Computed values

compound  symmetry  system  functional  remark  highest optical phonon frequency at Γ [1/cm]  experiment
CN3Nb2W2  No. 6  -  DFT-PBEsol  without LO-TO splitting  697  -
C2Ge3Sn  No. 156  at a pressure of 2.5 GPa  DFT-r2SCAN  without LO-TO splitting  672  -
Co2N  No. 58  sheared by +5.4% between the [001] and [100] axes  DFT-r2SCAN  without LO-TO splitting  628  -
BaFPSr  No. 129  -  DFT-PBEsol  without LO-TO splitting  240  -
MnPt  No. 221  -  DFT-r2SCAN  not the ground state; without LO-TO splitting  204  -
AlGa2N4Sc  No. 65  -  DFT-r2SCAN  without LO-TO splitting  707  -
P4Ti3  No. 62  -  DFT-PBEsol  without LO-TO splitting  477  -
Al3GaN2P2  No. 35  -  DFT-r2SCAN  without LO-TO splitting  552  -
AsSc2Sn  No. 166  -  DFT (LDA)  without LO-TO splitting  285  -
Hf2N2Zr  No. 160  -  DFT-PBEsol  without LO-TO splitting  503  -
MgLa2SnO6  R-3  +0.8% uniaxial strain along [0001]  DFT-HSE06  without LO-TO splitting  687  unstrained MgLa2SnO6 (P21/c): highest zone-centre phonon 668.6 cm⁻¹ (powder, Raman)
MgCdSTe  P3m1  -  DFT-r2SCAN  without LO-TO splitting  345  -
TiTaMnNi  F-43m  -  DFT-HSE06  doubtful: a missing or small moment may come from starting with too little spin, or none; without LO-TO splitting  267  -
Cd4S2SeTe  No. 160  uniaxially strained by +0.75% along [1-100]  DFT-PBEsol  without LO-TO splitting  285  -
K2GaH5  P4/mmm  -  SevenNet-0 (machine-learned potential)  without LO-TO splitting  1423  -
C40 CrSi2  P6222  -1% biaxial strain in the (0001) plane  DFT-r2SCAN  without LO-TO splitting  500  CrSi2 (P6222): highest zone-centre phonon 456 cm⁻¹ (the highest Raman-active mode, at 295 K, by Raman spectroscopy, on a single crystal)
N  No. 15  at a pressure of 8 GPa  rVV10  without LO-TO splitting  2329  N2 (Pa-3) at ambient pressure: highest zone-centre phonon 2328 cm⁻¹ (Raman)
MnCdSe2  R-3m  -  MACE-MPA-0 (machine-learned potential)  doubtful: it relaxed to a cell whose proportions differ from the given one's by over 8%; without LO-TO splitting  270  -
α-Ti  -  biaxially strained by +2.4% in the (10-10) plane, cell otherwise fixed  vdW-DF  without LO-TO splitting  136  -
Ag2In2SbSn  No. 99  -  DFT-HSE06  without LO-TO splitting  118  -
AgGa4InS4Se4  No. 111  sheared by +1.5% between the [110] and [001] axes  PET-OMAD-S (machine-learned potential)  without LO-TO splitting  328  -
Mo5Sc  No. 12  ε_biax = -0.75% in the (001) plane  SevenNet-0 (machine-learned potential)  without LO-TO splitting  233  -
stannite Ag2CdSe4Sn  -  ε_biax = +4.5% in the (110) plane  PET-OMat-S (machine-learned potential)  without LO-TO splitting  201  -
Cd4Hg2SSe4Te  No. 8  -  DFT-r2SCAN  without LO-TO splitting  254  -